Computed values

## Zn2MoO4(TeO3) in P21
r2SCAN0 results
length of lattice vector a: 5.142 Å
b: 8.400 Å
c lattice constant: 7.241 Å
β angle: 99.60 °

## γ-CuTi-type TiAg
BLYP results
length of lattice vector a: 2.965 Å
c lattice constant: 8.379 Å
experimental value: a = 4.11 Å (tP4)

## tetragonal U3Si
SCAN results
length of lattice vector a: 5.890 Å
c lattice constant: 8.341 Å
experimental value: a = 6.02, c = 8.68 Å (tetragonal face-centered)

## KCN in Pmmn
HSEsol results
length of lattice vector a: 4.162 Å
b: 6.059 Å
c lattice constant: 5.251 Å
experimental value: a = 4.2 Å (neutron diffraction, on the paper's own axes)

## YAl2 in #227
vdW-DF3-opt2 results
length of lattice vector a: 7.833 Å
experimental value: a = 7.857 Å

## MnP-type NiSi in #62
DFT (PBE) results
length of lattice vector a: 5.174 Å
b: 3.366 Å
c lattice constant: 5.615 Å
experimental value: a = 5.18, b = 3.34, c = 5.62 Å (diffraction, on the paper's own axes)

## double perovskite Sr2InNbO6 in #14
revPBE+D3 results
length of lattice vector a: 5.742 Å
b: 5.791 Å
c lattice constant: 9.967 Å
β angle: 125.26 °
experimental value: a = 5.735, b = 5.742 Å (neutron powder diffraction, on the paper's own axes)

## alamosite (PbSiO3)
r2SCAN0 results
length of lattice vector a: 11.242 Å
b: 7.033 Å
c lattice constant: 12.983 Å
β angle: 119.98 °
experimental value: a = 11.195, b = 7.037 Å (single crystal, single-crystal X-ray diffraction, on the paper's own axes)

## CsTmZnTe3 in #63
rVV10 results
length of lattice vector a: 4.420 Å
b: 16.713 Å
c lattice constant: 11.679 Å
experimental value: a = 4.347, b = 16.712, c = 11.516 Å (153 K, diffraction, on the paper's own axes)

## 9R-BaRuO3
BLYP results
length of lattice vector a: 5.888 Å
c lattice constant: 22.140 Å
experimental value: a = 5.747, c = 21.602 Å (9R)

## Na2Ti3O7 in #11
revTPSS results
length of lattice vector a: 8.602 Å
b: 3.816 Å
c lattice constant: 9.142 Å
β angle: 101.65 °

## CsCl-type HfRu
PBE0 results
length of lattice vector a: 3.231 Å
experimental value: a = 3.225 Å (diffraction)

## CaC2-type BaO2
DFT (PBEsol) results
length of lattice vector a: 3.773 Å
c lattice constant: 6.756 Å
experimental value: a = 3.806, c = 6.841 Å (C11)

## EuGa2Se4 in #70
r2SCANh results
length of lattice vector a: 12.795 Å
b: 21.410 Å
c lattice constant: 21.745 Å
experimental value: a = 12.736, b = 21.336, c = 21.579 Å (diffraction, on the paper's own axes)

## Pb2O3 in P21/c
optB86b-vdW results
length of lattice vector a: 7.611 Å
b: 5.713 Å
c lattice constant: 7.858 Å
β angle: 112.93 °

## CrP4 in C2/c
PBE+D3 results
length of lattice vector a: 5.144 Å
b: 10.631 Å
c lattice constant: 5.613 Å
β angle: 110.13 °
experimental value: a = 5.192, b = 10.761, c = 5.77 Å (powder X-ray diffraction, on the paper's own axes)

## hydrophilite (CaCl2)
DFT (PBEsol) results
length of lattice vector a: 6.175 Å
b: 6.423 Å
c lattice constant: 4.124 Å
experimental value: a = 6.261, b = 6.429, c = 4.167 Å (298 K, X-ray powder diffraction, on the paper's own axes)

## alpha-GeSe in Pnma
vdW-DF2 results
length of lattice vector a: 11.970 Å
b: 4.000 Å
c lattice constant: 4.850 Å
experimental value: a = 10.818, b = 3.833, c = 4.388 Å (powder XRD, on the paper's own axes)

## D019 Mg0.75Cd0.25
LAK results
length of lattice vector a: 6.303 Å
c lattice constant: 5.100 Å
experimental value: a = 6.31, c = 5.08 Å (D0_19)

## foordite SnNb2O6
r2SCAN+D3 results
length of lattice vector a: 17.093 Å
b: 4.878 Å
c lattice constant: 5.558 Å
β angle: 91.14 °
experimental value: SnNb2O6 (C2/c): a = 17.12 Å (film, 20 nm, X-ray diffraction, on the paper's own axes)

## Sc2Al in #194
revPBE+D3 results
length of lattice vector a: 4.811 Å
c lattice constant: 6.026 Å
experimental value: a = 4.888, c = 6.166 Å (Ni2In type, powder, X-ray diffraction)

## Lu5Si3 in #193
B3LYP results
length of lattice vector a: 8.273 Å
c lattice constant: 6.256 Å
experimental value: a = 8.241 Å (Mn5Si3 type)

## o-Ni4B3
RPBE results
length of lattice vector a: 12.052 Å
b: 3.017 Å
c lattice constant: 6.631 Å
experimental value: a = 11.954, b = 2.982, c = 6.568 Å (diffraction, on the paper's own axes)

## calcite-type VBO3 in #167
r2SCANh results
length of lattice vector a: 4.612 Å
c lattice constant: 14.503 Å
experimental value: a = 4.573, c = 14.32 Å (diffraction)